Q: What does SevenNet-0 (machine-learned potential) give for orthorhombic ZnSiO3 in Ibam, No. 72?
A: The E_f is -2.28 eV/atom.
Measurements on ZnSiO3 (phase not stated) find a formation enthalpy of -294.6 kcal/mol (298 K).

Task: estimate the DFT-HSE06 result for tetragonal In3PSb2 in I-4m2, No. 119.
Answer: atomic volume 31.7 Å^3/atom

Q: What does DFT-HSE06 give for Ta2WCo in Fm-3m (on the lattice of Ta2WRu) (remark: without LO-TO splitting)?
A: The highest phonon wavenumber at q = 0 (without LO–TO splitting) is 208 cm⁻¹.

Q: What does DFT-PBEsol give for tetragonal Au2Pb5O8 in I4/mmm, No. 139?
A: The lowest optical-branch frequency at the BZ center (negative for an imaginary mode) is -26.71 cm⁻¹.

Task: estimate the DFT-PBEsol result for tetragonal B2NP in P-4m2, No. 115 ((110)-plane biaxial strain: -3%).
Answer: total energy per atom referenced to zero strain 27.90 meV per atom and mean in-plane stress σ_∥ (positive = tensile) -18.16 GPa

Task: estimate the DFT-HSE06 result for cubic Hf3N4 in I-43d, No. 220.
Answer: theoretical energy gap 1.93 eV
Experiment gives Hf3N4 (I-43d) a band gap of 2.05 eV (soft X-ray absorption and emission spectroscopy).

Q: What does DFT-r2SCAN give for triclinic AlGaMgSeSTe2 in P1, No. 1 ((010)-plane biaxial strain: +1%)?
A: The relative change in the (010) interplanar spacing is -0.899 %.

Task: estimate the DFT-PBEsol result for hexagonal Zr6Si2Al in P-62m, No. 189 (using the Zr6Ga2Al cell parameters).
Answer: bulk resistivity at room temperature 98.3 μΩ·cm

Q: What does DFT-PBEsol give for Hf3VP4 in P3m1 (on the lattice of Hf3TiP4)?
A: The lowest optical-branch frequency at the BZ center (negative for an imaginary mode) is 86.27 cm⁻¹.

Task: estimate the DFT-HSE06 result for L12 Fe3Ge ((001)-plane biaxial strain: -1.6%).
Answer: theoretical energy gap 0.00 eV

Task: estimate the DFT-PBEsol result for Li2CdGeSe4 in I-42m.
Answer: atomic volume 21.5 Å^3/atom

Q: What does DFT-PBEsol give for FePdPt2 in P4/mmm (+0.75% uniaxial strain along [110]) (remark: without LO-TO splitting)?
A: The highest phonon wavenumber at q = 0 (without LO–TO splitting) is 221 cm⁻¹.

Task: estimate the SCAN0 result for MgZnPbSnS4 in P2/m (-1.2% uniaxial strain along [010]).
Answer: theoretical energy gap 1.15 eV

Q: What does MACE-MPA-0 (machine-learned potential) give for ZrTiCSe in P-6m2?
A: The lowest optical-branch frequency at the BZ center (negative for an imaginary mode) is 89.33 cm⁻¹.

Q: What does DFT-r2SCAN give for monoclinic V2CaO6 in C2/m, No. 12 ((001)-plane biaxial strain: -3%)?
A: The static relative permittivity is 10.0.
In experiments on unstrained V2CaO6 (C2/m), the static permittivity is 10.2 (ceramic, microwave frequency).

Task: estimate the WC result for cubic AgLa2Si in Fm-3m, No. 225.
Answer: atomic volume 25.7 Å^3/atom

Task: estimate the MN12-SX result for orthorhombic PbGe3O8 in Cmmm, No. 65.
Answer: theoretical energy gap 2.08 eV

Q: What does DFT-PBEsol give for cubic NbAlBa2O6 in Fm-3m, No. 225?
A: The D_calc is 6.519 g/cc, the mean NN distance is 2.137 Å, the unit-cell parameter a is 7.936 Å and the mean bond length between the Ba site and its 12 nearest neighbours is 2.806 Å.

Task: estimate the DFT-r2SCAN result for tetragonal Sc2Y2Si2N in I4/mmm, No. 139 (using the Y2Sc2Ge2N cell parameters).
Answer: phonon-limited basal-plane resistivity at 300 K 98.84 μΩ·cm, phonon resistivity ρ_ph parallel to c at T = 300 K 156.2 μΩ·cm, electron-phonon coupling constant λ 0.610 and electron MFP at 300 K 2.030 nm

Task: estimate the rVV10 result for monoclinic SnW2S3Se3 in Cm, No. 8 (+1.6% (001) biaxial strain, out-of-plane dimension fixed).
Answer: lowest optical-branch frequency at the BZ center (negative for an imaginary mode) 34.42 cm⁻¹

Task: estimate the r²SCAN+SOC result for Ag3BiTe4 in I4/mmm.
Answer: E_f -0.03 eV/atom

Task: estimate the WC result for Co2MnSn in Fm-3m.
Answer: electronic density of states near the Fermi level (within about 0.2 eV) 0.342 states/eV per atom, average Fermi velocity 5.214 10⁵ m/s, electron spin polarization in an energy window around E_F 78.99 % and largest on-site spin moment 3.149 Bohr magnetons
Experimentally, Co2MnSn (Fm-3m) has an ordered moment of 3.6 μB (L2_1, for Mn).

Task: estimate the HISS result for LaTiPt2Ga in I-4m2.
Answer: lowest optical-branch frequency at the BZ center (negative for an imaginary mode) 89.89 cm⁻¹

Q: What does DFT-r2SCAN give for cubic PdCaF6 in Fm-3m, No. 225 (+3% (111) biaxial strain, out-of-plane dimension fixed)?
A: The static relative permittivity is 5.2.